Calculated properties

With revTPSS, we obtain for Co1 Pd1 in R-3m (+0.75% axial strain in the [0001] direction) a density of states within about 0.2 eV of the Fermi level of 1.127 states/eV per atom, a mean Fermi velocity of 3.537 10⁵ m/s, a spin polarisation near the Fermi level of -73.70 % and a largest spin moment on one atom of 1.961 μB. In experiments on unstrained Co0.5Pd0.5 (alloy, Fm-3m), the ordered moment is 1.97 μB (for Co, magnetic diffuse neutron scattering).